Task: estimate the PBEsol result for KSc2CuO4 in C2/m (at 4 GPa).
Answer: lattice parameter along the a axis 12.74 angstrom, cell length b 3.184 angstrom, density 4.195 g/cm3, ⟨d_NN⟩ 1.987 angstrom, shortest bond length from Sc to its first coordination sphere 1.974 angstrom and (V − V_0)/V_0 -4.823 %

Task: estimate the r2SCAN result for InGa3Al2N6 in No. 8 ((001)-plane biaxial strain: -1%).
Answer: theoretical band-gap energy 2.11 eV

Task: estimate the LDA result for KAs4O6Br in No. 191.
Answer: theoretical band-gap energy 2.53 eV

Q: What does PBE give for TaNbMo2 in Cmm2 (remark: doubtful: it includes the strain energy of another functional's geometry)?
A: The E_f is -0.05 eV/atom.

Q: What does MACE-MPA-0 (machine-learned potential) give for Y2MnNiO6 in No. 187?
A: The lowest ω_opt(Γ) (< 0 if imaginary) is 95.74 cm⁻¹.

Q: What does r2SCAN give for ZrMoN2 in No. 187?
A: The average volume per atom is 12.8 Å³ per atom.

Q: What does EAM (force field) give for Fe3PtNi2 in C2/m?
A: The average volume per atom is 11.5 Å³ per atom.

Q: What does PBE+D3(BJ) give for Al3B3As4P2 in No. 38?
A: The average volume per atom is 19.9 Å³ per atom.

Q: What does PBE give for Ge3STe2 in No. 164?
A: The theoretical band-gap energy is 0.32 eV.

Task: estimate the rSCAN result for Ti3SeS2 in No. 187 (-0.5% [0001] uniaxial strain).
Answer: theoretical band-gap energy 0.00 eV

Q: What does PBE give for Ni9Al3C in No. 123?
A: The average volume per atom is 11.1 Å³ per atom.

Q: What does PBEsol give for Li2RhAlO4 in P-3m1 (remark: doubtful)?
A: The harmonic mean of the directional hole effective masses is 5.567 m0.

Q: What does PBE+D4 give for ordered Mg0.2Hg0.8Se0.6Te0.4 in No. 160?
A: The theoretical band-gap energy is 0.00 eV.

Task: estimate the rev-vdW-DF2 result for AlB3N4 in No. 187 (pressure: 6 GPa).
Answer: average DOS within approximately ±0.4 eV of the Fermi level 0.167 states/eV per atom

Q: What does LDA give for PtNi3Ge2Si2 in No. 6 ((001)-plane biaxial strain: +1.5%)?
A: The theoretical band-gap energy is 0.00 eV.

When unstrained Bi2Te3 (R-3m) is measured, the volume is 33.95 Å³/atom (diffraction).
Task: estimate the GFN1-xTB (tight binding) result for Bi2Te3 in No. 166 ((0001)-plane biaxial strain: +0.75%).
Answer: average volume per atom 30.3 Å³ per atom

Q: What does rVV10 give for Cu2CdSnO4 in No. 99?
A: The average volume per atom is 14.5 Å³ per atom.

Q: What does EAM (force field) give for CoPdNi in No. 156 ((11-20)-plane biaxial strain: -2%)?
A: The average volume per atom is 12.3 Å³ per atom.

Task: estimate the CHGNet 0.3.0 (machine-learned potential) result for MnFeCo3Ni3 in P4mm.
Answer: average volume per atom 10.9 Å³ per atom

Task: estimate the PBEsol result for Sc4InN5 in Immm (-0.75% biaxial strain in the (100) plane).
Answer: d_max from N to its first coordination shell 2.317 angstrom and out-of-plane strain normal to (100) 0.384 %

In the lab, Sb2Te3 (R-3m) shows a volume of 31.24 Å³/atom (diffraction).
Task: estimate the SevenNet-l3i5+D3(BJ) (machine-learned potential) result for β-Sb2Te3 in No. 12 (remark: doubtful: it relaxed to a cell whose proportions differ from the given one's by over 8%).
Answer: average volume per atom 30.6 Å³ per atom

Q: What does PBEsol give for alpha-Si3N4 (-2.4% equibiaxial strain in (0001), other strain components zero)?
A: The strain energy is 21.41 meV/atom and the mean in-plane stress (negative in compression) is -14.12 GPa.

Task: estimate the PBE+SOC result for a two-dimensional (2D) nanosheet of CdSiSeTe2 (remark: doubtful).
Answer: average DOS within approximately ±0.2 eV of the Fermi level 0.391 states/eV per atom

Q: What does LDA give for Al3B3N5As in No. 156 (remark: doubtful: it includes the strain energy of another functional's geometry)?
A: The E_f is -0.68 eV/atom.

Q: What does LDA give for BaHfNi4Al6 in No. 191 (-2% [1-100] uniaxial strain)?
A: The average DOS within approximately ±0.4 eV of the Fermi level is 0.568 states/eV per atom.

Task: estimate the PBE result for α-CdSO4 ((001)-plane biaxial strain: -1.5%).
Answer: strain energy 2.087 meV/atom and mean in-plane stress (negative in compression) -1.687 GPa

Task: estimate the r2SCAN result for Si2GeO6 in No. 21.
Answer: effective mass of electrons 0.54 m0

Task: estimate the LDA result for ordered Ge0.5Si0.5O2 in No. 65 (+1% [010] uniaxial strain).
Answer: strain energy 1.175 meV/atom and axial stress under uniaxial loading (tensile positive) 5.113 GPa

Task: estimate the LDA result for PbZrO2Br2 in No. 99.
Answer: effective mass of electrons 1.15 m0

Task: estimate the PBEsol result for a two-dimensional (2D) nanosheet of CuAlTe2 (uniaxial ΔL/L_0 = +1.5% along the in-plane direction orthogonal to a shortest lattice vector).
Answer: strain energy 1.580 meV/atom and 2D uniaxial stress σ (positive in tension) 0.852 N/m

Task: estimate the r2SCAN result for ordered Sr0.5Ba0.5F2 in No. 123 (remark: doubtful).
Answer: harmonic mean of the directional hole effective masses 2.886 m0

Task: estimate the PBEsol result for TiSiO4 in No. 3 (+1.5% [010] uniaxial strain).
Answer: theoretical E_g^dir 4.005 eV